First-principles data

[TPSS] VLuNO [P4/mmm]: maximum local spin moment = 2.255 μB
[TASK] V₂ZnMg₃O₈ [R3̄m]: maximum local spin moment = 1.111 μB
[BEEF-vdW] KMnBiCl6 [P312], spins alternating (10-10) planes: maximum local spin moment = 4.484 μB
[LDA] In₂MoNaF₆ [P4/mmm], P4/mmm atomic arrangement with 33% mixed pairs: maximum local spin moment = 2.385 μB
[PBEsol+SOC] PuNa₃O₄ [Fmmm], under biaxial strain of +3.6% in the (001) plane: maximum local spin moment = 2.839 μB, maximum absolute local orbital moment = 1.672 μB
[PBEsol] ZrNiLa₂O₆ [R3̄], lattice parameters set to La₂NiTiO₆ values: maximum local spin moment = 1.529 μB
[PBEsol] CoBaS₂O₈ [R3̄]: maximum local spin moment = 2.623 μB
[SCAN+rVV10] Al₅NiPt₂Co₂ [Amm2], +2.4% axial strain in the [010] direction (remark: doubtful): maximum local spin moment = 1.073 μB
[r2SCAN] Ti4IrCo [P4/mmm] (remark: doubtful): maximum local spin moment = 1.111 μB
[HISS] NiTl₂Cl₅ [I4mm]: maximum local spin moment = 1.022 μB
[PBE0] CrNa₃Cl₆ [P3̄1c]: maximum local spin moment = 2.964 μB
[r2SCAN+rVV10] H4CuO2Cl2 [Pmna]: maximum local spin moment = 0.660 μB
[HSE06] Co₃Pd [P6₃/mmc], 120° spin configuration: maximum local spin moment = 2.154 μB
[PBEsol+SOC] MnGeF₄ [R3̄m]: maximum local spin moment = 4.583 μB, maximum absolute local orbital moment = 0.000 μB
[HSE06] CoTi [Pm3̄m], -3.6% axial strain in the [111] direction (remark: doubtful): maximum local spin moment = 1.576 μB
[HSE06+D3(BJ)] Sn₂VHfS₈ [P3m1], FM spin arrangement: maximum local spin moment = 1.145 μB
[HSE06] HgEu₃STe₃ [R3m], (112̄0) plane strained biaxially by +3%, remaining dimensions unchanged: maximum local spin moment = 6.969 μB
[SCAN] CuMnO2 [P-1], +2% biaxial strain in the (001) plane, other dimensions held: maximum local spin moment = 3.696 μB [expt.: unstrained CuMnO2 (triclinic low-temperature crednerite (C-1 setting), P-1): ordered moment = 3.03 μB (for Mn, 4 K, neutron powder diffraction)]
[r2SCAN] CrCsSO₆ [P312], up-up-down magnetic order: maximum local spin moment = 1.202 μB, relative energy (ferromagnetic start = 0) = 0.317 meV per Cr atom
[PBEsol] Pt₁₃Cr₃ [Amm2] (remark: not the ground state; doubtful): maximum local spin moment = 2.452 μB
[HSE06] Cs2Li2RhO4 [Immm]: maximum local spin moment = 0.620 μB
[HSE06] MnAgI₄ [C2] (remark: not the ground state): maximum local spin moment = 4.262 μB
[r2SCAN] BaPuO3 [Pm-3m]: maximum local spin moment = 4.136 μB
[HSE06] PdIrSrO₆ [P312]: maximum local spin moment = 1.543 μB
[HSE03] MnAcTeO₆ [P312] (remark: doubtful: the run may have ended in a false, metastable or unconverged electronic or spin state): maximum local spin moment = 3.894 μB
[PBEsol0] TiMgInCl₆ [P312]: maximum local spin moment = 0.890 μB
[PBE] Ni₂CoY [R3m]: maximum local spin moment = 1.330 μB
[AM05+SOC] MnCsF₆ [R3̄m]: maximum local spin moment = 1.839 μB, maximum absolute local orbital moment = 0.094 μB
[r2SCAN] OsCaF₆ [R3̄m]: maximum local spin moment = 1.194 μB
[HISS] Na2Li2MoO4 [C2/m] (remark: doubtful: differences from other cells or methods may come from unequal k-meshes, smearings or other settings): maximum local spin moment = 1.306 μB
[TASK] CrRbSe₂O₈ [P3̄], spin-parallel state: maximum local spin moment = 3.008 μB
[HSE06] CrCoY₂O₆ [R3̄]: maximum local spin moment = 2.518 μB